DFT results

Formula & Symmetry & Case & Method & Remark & Result & measured \\
\hline
Al6TaTi & Cmmm & - & EAM (force field) & - & Voigt–Reuss–Hill shear modulus 21.10 GPa; Young's modulus E in the Hill approximation 58.96 GPa; Poisson's ratio (Hill) 0.397; longitudinal wave velocity of the polycrystalline aggregate 5.062 km/s; transverse elastic wave velocity in the polycrystal 2.089 km/s; Debye temperature from elastic wave velocities 274.9 K & - \\
Cd3SSe2 & I-4m2 & - & DFT (PBE) & - & Voigt–Reuss–Hill shear modulus 15.54 GPa; Young's modulus E in the Hill approximation 42.07 GPa; second-order elastic constant C11 74.07 GPa; second-order elastic constant C12 28.04 GPa; second-order elastic constant C13 41.80 GPa & - \\
GeSi & P6_3mc & P63mc symmetry prior to optimization & DFT (PBE) & - & Voigt–Reuss–Hill shear modulus 54.13 GPa; Young's modulus E in the Hill approximation 130.9 GPa; second-order elastic constant C11 155.1 GPa; second-order elastic constant C12 42.39 GPa; second-order elastic constant C13 25.37 GPa & - \\
MoO3-II & P21/m & - & rVV10 & - & Voigt–Reuss–Hill shear modulus 43.20 GPa; Young's modulus E in the Hill approximation 103.3 GPa; total energy with respect to the Pnma structure -0.04 meV/atom; Poisson's ratio (Hill) 0.195 & - \\
CdMgSe5Zn3 & R3m & - & MACE-MPA-0+D3(BJ) (machine-learned potential) & - & Voigt–Reuss–Hill shear modulus 19.01 GPa; Young's modulus E in the Hill approximation 51.22 GPa; second-order elastic constant C11 88.30 GPa; second-order elastic constant C12 41.52 GPa; second-order elastic constant C13 35.98 GPa; second-order elastic constant C33 100.1 GPa & - \\
Ba2CoNiTe4 & P4mm & - & SevenNet-l3i5 (machine-learned potential) & - & Voigt–Reuss–Hill shear modulus 12.77 GPa; Young's modulus E in the Hill approximation 34.24 GPa; second-order elastic constant C11 62.85 GPa; second-order elastic constant C12 34.34 GPa; second-order elastic constant C13 20.99 GPa; second-order elastic constant C33 50.37 GPa & - \\
InB2N3 & Cmc21 & - & DFT (PBEsol) & - & Voigt–Reuss–Hill shear modulus 152.6 GPa; Young's modulus E in the Hill approximation 383.7 GPa; Poisson's ratio (Hill) 0.257; longitudinal wave velocity of the polycrystalline aggregate 8.844 km/s; transverse elastic wave velocity in the polycrystal 5.057 km/s & - \\
Bi2SbTe3 & P-3m1 & - & PET-OMat-S (machine-learned potential) & doubtful: it relaxed to a cell whose proportions differ from the given one's by over 8% & Voigt–Reuss–Hill shear modulus 20.58 GPa; Young's modulus E in the Hill approximation 53.70 GPa; second-order elastic constant C11 88.01 GPa; second-order elastic constant C12 48.56 GPa; second-order elastic constant C13 31.24 GPa; second-order elastic constant C33 46.66 GPa & - \\
AlCu2O4Sc & P-3m1 & - & r2SCAN+rVV10 & - & Voigt–Reuss–Hill shear modulus 60.22 GPa; Young's modulus E in the Hill approximation 161.3 GPa; second-order elastic constant C11 244.7 GPa; second-order elastic constant C12 84.35 GPa; second-order elastic constant C13 108.3 GPa & - \\
GaNO2Sr & P4/mmm & - & PET-OMat-S (machine-learned potential) & - & Voigt–Reuss–Hill shear modulus 37.07 GPa; Young's modulus E in the Hill approximation 100.6 GPa; second-order elastic constant C11 183.2 GPa; second-order elastic constant C12 79.44 GPa; second-order elastic constant C13 72.89 GPa; second-order elastic constant C33 240.3 GPa & - \\
GaInSb2 & Ima2 & - & PET-OMAD-S (machine-learned potential) & - & Voigt–Reuss–Hill shear modulus 22.78 GPa; Young's modulus E in the Hill approximation 58.14 GPa; Γ-point frequency of the computational cell's topmost phonon branch 200.6 cm-1; configurational energy (P-4m2 ordering taken as zero) 3.030 meV/atom; Poisson's ratio (Hill) 0.276; Vickers hardness predicted by an empirical model 3.440 GPa & - \\
FeNbSb half-Heusler & - & - & r2SCAN meta-GGA & - & Voigt–Reuss–Hill shear modulus 88.88 GPa; Young's modulus E in the Hill approximation 228.9 GPa; second-order elastic constant C11 342.4 GPa; second-order elastic constant C12 98.63 GPa; second-order elastic constant C44 71.82 GPa & - \\
Hf2N2S & P6_3/mmc & - & PET-OMAD-S (machine-learned potential) & - & Voigt–Reuss–Hill shear modulus 75.96 GPa; Young's modulus E in the Hill approximation 199.1 GPa; second-order elastic constant C11 295.1 GPa; second-order elastic constant C12 164.8 GPa; second-order elastic constant C13 99.54 GPa; second-order elastic constant C33 270.2 GPa & - \\
CdMg3Te4 & P-43m & - & DFT-LDA & - & Voigt–Reuss–Hill shear modulus 12.98 GPa; Young's modulus E in the Hill approximation 35.24 GPa; second-order elastic constant C11 52.07 GPa; second-order elastic constant C12 35.85 GPa; second-order elastic constant C44 17.79 GPa & - \\
C2HfO3Zr4 & R-3m & - & SevenNet-0 (machine-learned potential) & - & Voigt–Reuss–Hill shear modulus 43.33 GPa; Young's modulus E in the Hill approximation 121.2 GPa; second-order elastic constant C11 305.2 GPa; second-order elastic constant C12 185.7 GPa; second-order elastic constant C13 149.5 GPa; second-order elastic constant C33 235.7 GPa & - \\
NNb & Fm-3m & at a pressure of 9 GPa & PET-OMAD-S (machine-learned potential) & - & Voigt–Reuss–Hill shear modulus 157.0 GPa; Young's modulus E in the Hill approximation 410.6 GPa; second-order elastic constant C11 740.6 GPa; second-order elastic constant C12 162.8 GPa; second-order elastic constant C44 101.8 GPa; Poisson's ratio (Hill) 0.307 & NNb (Fm-3m) at ambient pressure: shear modulus 165 GPa (Voigt average of elastic constants measured by neutron scattering), C11 608 GPa (295 K, neutron scattering), C12 134 GPa (295 K, neutron scattering), C44 117 GPa (295 K, neutron scattering), Poisson's ratio 0.26 (sound velocity); NNb (cubic, Fm-3m) at ambient pressure: Young's modulus 360 GPa (298 K) \\
Ni3RuSn4 & R3 & - & PET-OMat-S (machine-learned potential) & - & Voigt–Reuss–Hill shear modulus 32.23 GPa; Young's modulus E in the Hill approximation 88.66 GPa; second-order elastic constant C11 155.0 GPa; second-order elastic constant C12 97.33 GPa; second-order elastic constant C13 100.4 GPa; second-order elastic constant C33 163.8 GPa & - \\
AuGaGeSe4 & I-4 & - & PET-OMat-S+D3(BJ) (machine-learned potential) & - & Voigt–Reuss–Hill shear modulus 20.81 GPa; Young's modulus E in the Hill approximation 53.37 GPa; second-order elastic constant C11 57.38 GPa; second-order elastic constant C12 30.82 GPa; second-order elastic constant C13 33.07 GPa; second-order elastic constant C33 59.74 GPa & - \\
Ga2CO & P3m1 & - & SevenNet-l3i5 (machine-learned potential) & - & Voigt–Reuss–Hill shear modulus 53.50 GPa; Young's modulus E in the Hill approximation 141.6 GPa; second-order elastic constant C11 240.1 GPa; second-order elastic constant C12 136.2 GPa; second-order elastic constant C13 79.49 GPa; second-order elastic constant C33 171.2 GPa & - \\
D023 TiAl3 & I4/mmm & - & PET-OMat-S (machine-learned potential) & - & Voigt–Reuss–Hill shear modulus 70.87 GPa; Young's modulus E in the Hill approximation 172.1 GPa; second-order elastic constant C11 181.9 GPa; second-order elastic constant C12 66.28 GPa; second-order elastic constant C13 56.64 GPa; second-order elastic constant C33 180.4 GPa & TiAl3 (DO_22, I4/mmm): Young's modulus 216 GPa (298 K); TiAl3 (tI8, I4/mmm): shear modulus 93 GPa (polycrystal, average of single-crystal constants) \\
Al2GaInSb4 & P-4m2 & - & r2SCAN meta-GGA & - & Voigt–Reuss–Hill shear modulus 29.26 GPa; Young's modulus E in the Hill approximation 74.02 GPa; second-order elastic constant C11 96.56 GPa; second-order elastic constant C12 20.88 GPa; second-order elastic constant C13 39.12 GPa & - \\
AlGaNP & Pm & - & PET-OMat-S (machine-learned potential) & - & Voigt–Reuss–Hill shear modulus 56.56 GPa; Young's modulus E in the Hill approximation 143.1 GPa; Poisson's ratio (Hill) 0.265; Vickers hardness predicted by an empirical model 8.541 GPa; longitudinal wave velocity of the polycrystalline aggregate 6.874 km/s; transverse elastic wave velocity in the polycrystal 3.885 km/s & - \\
InSb & - & - & DFT-LDA & - & Voigt–Reuss–Hill shear modulus 21.62 GPa; Young's modulus E in the Hill approximation 56.23 GPa; second-order elastic constant C11 65.88 GPa; second-order elastic constant C12 37.47 GPa; second-order elastic constant C44 28.66 GPa; Poisson's ratio (Hill) 0.300 & shear modulus 22.1 GPa (isotropic average of measured elastic constants), Young's modulus 61.9 GPa (zincblende, isotropic polycrystal average), C11 67.2 GPa (single crystal, 298 K, adiabatic), C12 36.7 GPa (single crystal, 298 K, adiabatic), C44 30.2 GPa (cubic, single crystal, 298 K), Poisson's ratio 0.298 (isotropic average of measured elastic constants) \\
Co3FeMnPd3 & P2/m & - & MACE-MPA-0 (machine-learned potential) & - & Voigt–Reuss–Hill shear modulus 73.36 GPa; Young's modulus E in the Hill approximation 191.6 GPa; Poisson's ratio (Hill) 0.306; longitudinal wave velocity of the polycrystalline aggregate 5.265 km/s; transverse elastic wave velocity in the polycrystal 2.785 km/s; Debye temperature from elastic wave velocities 391.0 K & - \\
MnFe2PdNi8 & P4mm & - & PET-OMat-S (machine-learned potential) & - & Voigt–Reuss–Hill shear modulus 89.23 GPa; Young's modulus E in the Hill approximation 221.6 GPa; second-order elastic constant C11 214.4 GPa; second-order elastic constant C12 105.4 GPa; second-order elastic constant C13 109.2 GPa; second-order elastic constant C33 211.8 GPa & - \\
Al11Ta2Ti3 & P4mm & - & PET-OMAD-S (machine-learned potential) & - & Voigt–Reuss–Hill shear modulus 74.19 GPa; Young's modulus E in the Hill approximation 182.6 GPa; second-order elastic constant C11 188.7 GPa; second-order elastic constant C12 93.23 GPa; second-order elastic constant C13 61.75 GPa; second-order elastic constant C33 204.7 GPa & - \\
Na2NbO6Ta & P4/mmm & - & MACE-MPA-0+D3(BJ) (machine-learned potential) & - & Voigt–Reuss–Hill shear modulus 100.9 GPa; Young's modulus E in the Hill approximation 256.9 GPa; second-order elastic constant C11 410.3 GPa; second-order elastic constant C12 76.96 GPa; second-order elastic constant C13 76.13 GPa; second-order elastic constant C33 413.8 GPa & - \\
As2Th & P4/nmm & - & PET-OMat-S (machine-learned potential) & - & Voigt–Reuss–Hill shear modulus 37.01 GPa; Young's modulus E in the Hill approximation 97.66 GPa; second-order elastic constant C11 155.1 GPa; second-order elastic constant C12 71.31 GPa; second-order elastic constant C13 63.80 GPa; second-order elastic constant C33 114.1 GPa & - \\
Bi & Fm-3m & - & PET-OMat-S (machine-learned potential) & - & Voigt–Reuss–Hill shear modulus 10.71 GPa; Young's modulus E in the Hill approximation 29.91 GPa; second-order elastic constant C11 56.48 GPa; second-order elastic constant C12 44.06 GPa; second-order elastic constant C44 15.42 GPa & Bi (R-3m): shear modulus 12 GPa (static), Young's modulus 31.7 GPa (298 K) \\
Co6CuNi & Pm & - & PET-OMat-S (machine-learned potential) & - & Voigt–Reuss–Hill shear modulus 85.06 GPa; Young's modulus E in the Hill approximation 220.6 GPa & - \\
rock-salt InN & Fm-3m & - & GFN1-xTB (tight binding) & - & Voigt–Reuss–Hill shear modulus 71.91 GPa; Young's modulus E in the Hill approximation 180.7 GPa; second-order elastic constant C11 288.1 GPa; second-order elastic constant C12 41.67 GPa; second-order elastic constant C44 49.36 GPa; Poisson's ratio (Hill) 0.257 & - \\
O3ScY & R-3 & - & r2SCAN meta-GGA & - & Voigt–Reuss–Hill shear modulus 73.17 GPa; Young's modulus E in the Hill approximation 191.3 GPa; second-order elastic constant C11 291.3 GPa; second-order elastic constant C12 145.0 GPa; second-order elastic constant C13 104.8 GPa & - \\